PET-OMAD-S+D3(BJ) (machine-learned potential) predicts that β-platinum(IV) oxide (Pnnm) (-4.5% uniaxial strain along [001], other dimensions held) (remark: without LO-TO splitting) has a top zone-centre optical mode of 743 1/cm. Measurements on unstrained PtO2 (α, P-3m1) find a highest zone-centre phonon of 560 cm⁻¹ (Eg, highest of Raman-active modes only, Raman scattering).

PET-MAD-S 1.6 (machine-learned potential) predicts that Cs2SnCl3I (I4mm) (remark: without LO-TO splitting) has a top zone-centre optical mode of 176 1/cm.

PBEsol predicts that Mo2Co3Cu (P-6m2) (remark: doubtful; without LO-TO splitting) has a top zone-centre optical mode of 287 1/cm.

MACE-MPA-0 (machine-learned potential) gives cadmium(II) sulfide (R3m) (+1.5% biaxial strain in the (0001) plane) (remark: without LO-TO splitting) a top zone-centre optical mode of 268 1/cm. As measured, CdS (F-43m) has a highest zone-centre phonon of 246 cm⁻¹ (film, 4.1 nm, 100 K, in situ resonant Raman).

PET-OMat-S (machine-learned potential) gives SrCuIrGe2 (I-4m2) (remark: without LO-TO splitting) a top zone-centre optical mode of 215 1/cm.

HSE06 predicts that Ti2Se (P6_3/mmc) (remark: without LO-TO splitting) has a top zone-centre optical mode of 348 1/cm.

PBEsol predicts that SrCu2SiSe2Te2 (C2) (on the lattice of BaCu2SiSe2Te2) (remark: without LO-TO splitting) has a top zone-centre optical mode of 381 1/cm.

PBEsol predicts that BaAgI2Br (C2) (remark: without LO-TO splitting) has a top zone-centre optical mode of 147 1/cm.

HSE06 predicts that A15 Cr3Ge (-3% biaxial strain in the (001) plane, other dimensions held) (remark: without LO-TO splitting) has a top zone-centre optical mode of 393 1/cm.

PET-OMat-S (machine-learned potential) predicts that Ni5Sn (Cmmm) (remark: without LO-TO splitting) has a top zone-centre optical mode of 260 1/cm.

MACE-MPA-0 (machine-learned potential) predicts that Si5C (P3m1) (-0.8% biaxial strain in the (0001) plane) (remark: without LO-TO splitting) has a top zone-centre optical mode of 641 1/cm.

HSE06 gives In2GeS (R-3m) (on the lattice of In2SiS) (remark: without LO-TO splitting) a top zone-centre optical mode of 184 1/cm.

r2SCAN gives Mg3Sb2 (P-3m1) (+0.5% uniaxial strain along [0001]) (remark: without LO-TO splitting) a top zone-centre optical mode of 250 1/cm.

PBEsol predicts that Ag2Ga2GeO6 (C2/m) (at 9 GPa) (remark: without LO-TO splitting) has a top zone-centre optical mode of 661 1/cm.

r2SCAN gives V2TiSiC4 (P3m1) (+0.75% uniaxial strain along [0001]) (remark: without LO-TO splitting) a top zone-centre optical mode of 739 1/cm.

PBEsol predicts that ordered ZnPbSe0.5S1.5 (Pm) (remark: without LO-TO splitting) has a top zone-centre optical mode of 334 1/cm.

PBEsol gives ZrTi4HfN6 (P3m1) (remark: without LO-TO splitting) a top zone-centre optical mode of 589 1/cm.

r2SCAN gives Pb4Si3C (P3m1) (remark: without LO-TO splitting) a top zone-centre optical mode of 470 1/cm.

rev-vdW-DF2 gives Pt2SeS (Fmmm) (-0.75% uniaxial strain along [100]) (remark: without LO-TO splitting) a top zone-centre optical mode of 385 1/cm.

MACE-MPA-0 (machine-learned potential) gives Cs2K2TiTe4 (C222) (remark: without LO-TO splitting) a top zone-centre optical mode of 272 1/cm.

r2SCAN gives CaGeO3 (Pm-3m) (on the lattice of CaSiO3) (remark: without LO-TO splitting) a top zone-centre optical mode of 937 1/cm.

r2SCAN predicts that ordered In0.8Al0.2P0.8As0.2 (Imm2) (+3% biaxial strain in the (010) plane, other dimensions held) (remark: without LO-TO splitting) has a top zone-centre optical mode of 373 1/cm.

MACE-MPA-0 (machine-learned potential) gives manganese aluminum (Pm-3m) (+1.6% biaxial strain in the (110) plane) (remark: without LO-TO splitting) a top zone-centre optical mode of 267 1/cm.

r2SCAN gives Ca3MgO4 (Cmmm) (-1.6% uniaxial strain along [001]) (remark: without LO-TO splitting) a top zone-centre optical mode of 542 1/cm.

PBEsol predicts that Sc8Zr2ZnHg (I4/mmm) (-2% uniaxial strain along [110]) (remark: without LO-TO splitting) has a top zone-centre optical mode of 236 1/cm.

PBEsol predicts that Cd2GeSe4 (I-42m) (remark: without LO-TO splitting) has a top zone-centre optical mode of 277 1/cm.

PBEsol gives InAl2N3 (I-4m2) (-3% uniaxial strain along [110]) (remark: without LO-TO splitting) a top zone-centre optical mode of 728 1/cm.

r2SCAN+D3(BJ) gives α-arsenic(III) telluride (remark: without LO-TO splitting) a top zone-centre optical mode of 204 1/cm. In experiments on As2Te3 (C2/m), the highest zone-centre phonon is 200 cm⁻¹ (alpha, monoclinic, powder, 300 K, Raman spectroscopy).

HSE06 gives NaLa2TaO6 (P2_1/c) (remark: without LO-TO splitting) a top zone-centre optical mode of 750 1/cm.

optPBE-vdW gives nitrogen dioxide (P-1) (at 2 GPa) (remark: without LO-TO splitting) a top zone-centre optical mode of 1722 1/cm. When NO2 (Im-3) at ambient pressure is measured, the highest zone-centre phonon is 1724 cm⁻¹ (Raman).

HSE06 gives PbScO2F (P21/m) (remark: without LO-TO splitting) a top zone-centre optical mode of 567 1/cm.

PBEsol gives Cu2SnTe3 (Imm2) (+1% biaxial strain in the (010) plane) (remark: without LO-TO splitting) a top zone-centre optical mode of 180 1/cm.